DFT results

PET-MAD-S 1.6+D3(BJ) (machine-learned potential) gives O5TiW (I4mm, No. 107) (remark: without LO-TO splitting) a highest zone-center phonon frequency of 1031 cm-1.

PET-OMat-S (machine-learned potential) gives As3Ga3In4Sb4 (Cm, No. 8) (remark: without LO-TO splitting) a highest zone-center phonon frequency of 220 cm-1.

PET-OMat-S (machine-learned potential) gives AlCe2FeO6 (P4/mmm, No. 123) (remark: without LO-TO splitting) a highest zone-center phonon frequency of 691 cm-1.

MACE-MPA-0 (machine-learned potential) gives BiNaO6Sn2 (C2/m, No. 12) (remark: without LO-TO splitting) a highest zone-center phonon frequency of 689 cm-1.

r2SCAN gives MoPb2 (P6_222, No. 180) (remark: without LO-TO splitting) a highest zone-center phonon frequency of 153 cm-1.

PET-OMat-S (machine-learned potential) predicts that MoO9Te2 (P4/mmm, No. 123) (remark: without LO-TO splitting) has a highest zone-center phonon frequency of 824 cm-1.

r2SCAN+rVV10 predicts that CdI2-type hafnium diselenide (remark: without LO-TO splitting) has a highest zone-center phonon frequency of 221 cm-1.

PET-OMat-S (machine-learned potential) predicts that mercury telluride (F-43m, No. 216) (at a pressure of 2 GPa) (remark: without LO-TO splitting) has a highest zone-center phonon frequency of 114 cm-1. In experiments on HgTe (zinc blende, F-43m), the highest zone-centre phonon is 116 cm⁻¹ (film, 1.5 K, resonant Raman scattering).

SevenNet-l3i5 (machine-learned potential) predicts that C2SiV (P6_3mc, No. 186) (remark: without LO-TO splitting) has a highest zone-center phonon frequency of 752 cm-1.

MACE-MPA-0 (machine-learned potential) gives Al2InN3 (Cmc21) (remark: without LO-TO splitting) a highest zone-center phonon frequency of 692 cm-1.

PET-OMAD-S+D3(BJ) (machine-learned potential) gives Al4SSe3 (P3m1, No. 156) (remark: without LO-TO splitting) a highest zone-center phonon frequency of 472 cm-1.

PET-OMat-S (machine-learned potential) gives CdMgTe2 (P-4m2, No. 115) ([001] axis strained uniaxially by -0.8%) (remark: without LO-TO splitting) a highest zone-center phonon frequency of 245 cm-1.

PET-OMat-S (machine-learned potential) gives Fe2Ni3Pt3 (Pmm2, No. 25) (remark: without LO-TO splitting) a highest zone-center phonon frequency of 241 cm-1.

LDA predicts that hcp lanthanum (P6_3/mmc, No. 194) ((0001) biaxial strain, ε = -1.6%) (remark: without LO-TO splitting) has a highest zone-center phonon frequency of 84 cm-1.

r2SCAN gives GaHSiSr (P3m1, No. 156) (remark: without LO-TO splitting) a highest zone-center phonon frequency of 1164 cm-1.

PBE gives an atomically thin sheet of niobium diselenide (biaxially strained in plane by -2.4%) (remark: without LO-TO splitting) a highest zone-center phonon frequency of 301 cm-1.

PBEsol gives AsSb3Se3 (R3m, No. 160) (remark: without LO-TO splitting) a highest zone-center phonon frequency of 232 cm-1.

MACE-MPA-0 (machine-learned potential) gives GeN4O2PbSi2 (P1, No. 1) (remark: without LO-TO splitting) a highest zone-center phonon frequency of 890 cm-1.

MACE-MPA-0 (machine-learned potential) gives Fe5Ge2MnSn2 (Cm, No. 8) (remark: without LO-TO splitting) a highest zone-center phonon frequency of 212 cm-1.

PET-MAD-S 1.6 (machine-learned potential) gives F9Sc2Y (Cmmm, No. 65) (remark: without LO-TO splitting) a highest zone-center phonon frequency of 627 cm-1.

PBEsol gives diamond (carbon) (+3.6% (001) biaxial strain, out-of-plane dimension fixed) (remark: without LO-TO splitting) a highest zone-center phonon frequency of 1238 cm-1. In the lab, unstrained C (diamond, Fd-3m) shows a highest zone-centre phonon of 1332 cm⁻¹ (single crystal, Raman).

MACE-MPA-0+D3(BJ) (machine-learned potential) gives AlNTi3 (Pm-3m, No. 221) ([110] axis strained uniaxially by +3%) (remark: without LO-TO splitting) a highest zone-center phonon frequency of 538 cm-1.

PBEsol predicts that Ba2O6SnTi (Fm-3m, No. 225) ((001) biaxial strain, ε = -1.2%) (remark: without LO-TO splitting) has a highest zone-center phonon frequency of 775 cm-1.

PBEsol predicts that ScAl3N4 (Pm-3m) (+3% uniaxial strain along [110], other dimensions held) (remark: without LO-TO splitting) has a highest zone-center phonon frequency of 695 cm-1.